Within LDA, K2CdSiTe4 (I-42m) (remark: doubtful: it includes the strain energy of another functional's geometry) is found to have a formation energy of -0.57 eV per atom.
Sr2TeCl2 (R-3m) (on the lattice of Sr2TeBr2) was studied in rev-vdW-DF2, where its shear modulus (Hill average) equals 5.25 GPa, its Young's modulus (Hill average) equals 12.22 GPa, its elastic constant C11 equals 39.40 GPa, its elastic constant C12 equals 8.06 GPa and its elastic constant C13 equals -0.12 GPa.
Within SevenNet-0 (machine-learned potential), Co3CuNi4 (P4/mmm) is found to have a shear modulus (Hill average) of 56.89 GPa, a Young's modulus (Hill average) of 155.5 GPa, an elastic constant C11 of 307.6 GPa, an elastic constant C12 of 120.2 GPa, an elastic constant C13 of 166.6 GPa and an elastic constant C33 of 227.3 GPa.
Sr2CaPBi (P4/mmm) (at 1.5 GPa) was studied in PBEsol, where its volume equals 33.5 Å³ per atom.
WMo2Se6 (P-6m2) ((0001) plane strained biaxially by -3%) was studied in HSE06+D3, where its strain normal to the (0001) plane equals 1.076 %.
Mg2Co2Si3 (C2/m) was studied in mBEEF, where its theoretical band gap equals 0.00 eV.
Within HSE06, SnSi8C (R3m) is found to have a theoretical band gap of 0.00 eV.
Within PET-OMat-S (machine-learned potential), SrNiPdSi (P-6m2) is found to have an elastic Debye temperature of 257.8 K.
Within HSE12, FePdSb (P4/nmm) (spins up-down-up-down) is found to have a theoretical band gap of 0.00 eV.
When unstrained ZnS (16-layer polytype, P63mc) is measured, the volume is 19.78 Å³/atom (diffraction). NaCl-type ZnS ((001) plane strained biaxially by -2.4%) was studied in PBEsol, where its volume equals 15.4 Å³ per atom.
CuAg3V4O12 (Immm) ((001) plane strained biaxially by -1.5%) was studied in PBEsol, where its energy relative to the unstrained cell equals 6.439 meV/atom and its mean in-plane stress, positive in tension equals -6.641 GPa.
Cs2TaSBr5 (I4mm) was studied in evGW@r2SCAN, where its theoretical band gap equals 4.93 eV.
Within PBEsol, MgScAlHfO6 (R3) (in the unit cell of MgAlGaHfO6) is found to have a shear modulus (Hill average) of 98.75 GPa, a Young's modulus (Hill average) of 259.1 GPa, an elastic constant C11 of 399.5 GPa, an elastic constant C12 of 194.7 GPa and an elastic constant C13 of 154.7 GPa.
Within r2SCAN-L, V2Pb (I4/mmm) (in the unit cell of V2Sn) is found to have a density of states within about 0.2 eV of the Fermi level of 0.643 states/eV per atom and a mean Fermi velocity of 2.942 10⁵ m/s.
Ba4Pd4Li3AuZn4 (R3m) was studied in HSE06, where its formation energy equals -0.51 eV per atom.
Within r2SCAN, LiLuPtGe (F-43m) is found to have a bulk modulus of 113 GPa.
As measured, NbTe2 (C2/m) has a band gap of 0 eV (a metal, no gap). NbTe2 (P-6m2) was studied in r2SCAN+D3(BJ), where its theoretical band gap equals 0.00 eV.
Within rev-vdW-DF2, Hf2TaSe6 (C2/m) is found to have a density of states within about 0.2 eV of the Fermi level of 0.325 states/eV per atom.
Within r2SCAN, HfCu4Zn (F-43m) (-1.5% uniaxial strain along [110]) is found to have a density of states within about 0.2 eV of the Fermi level of 0.170 states/eV per atom, an energy relative to the unstrained cell of 1.972 meV/atom and a uniaxial stress, positive in tension of -3.087 GPa.
C5H5FIN (P21/m) was studied in HSE06+D3, where its density equals 2.058 g/cm³, its mean distance to the nearest neighbour equals 1.210 Å, its lattice constant a equals 6.805 Å, its lattice constant b equals 6.316 Å, its lattice constant c equals 8.748 Å and its β of the conventional cell equals 105.1 °.
Sb2TeO6 (Cmce) was studied in HSE06, where its onset of strong absorption (10 per μm) equals 3.203 eV, its reflectance at 589 nm equals 18.53 %, its refractive index at 589 nm equals 2.512, its extinction coefficient at 589 nm equals 0.005, its refractive index at 193 nm equals 2.462 and its extinction coefficient at 193 nm equals 1.519.
Ba2CdSeO6 (Fm-3m) was studied in QSGW, where its theoretical smallest direct gap equals 2.592 eV and its median energy of the optical transitions equals 11.34 eV.
Within r2SCAN, MnAl (Pm-3m) (+0.8% biaxial strain in the (001) plane) (remark: doubtful) is found to have a volume of 13.9 Å³ per atom.
CaPd4O8 (R-3m) was studied in HSE06, where its density of states within about 0.4 eV of the Fermi level equals 0.540 states/eV per atom.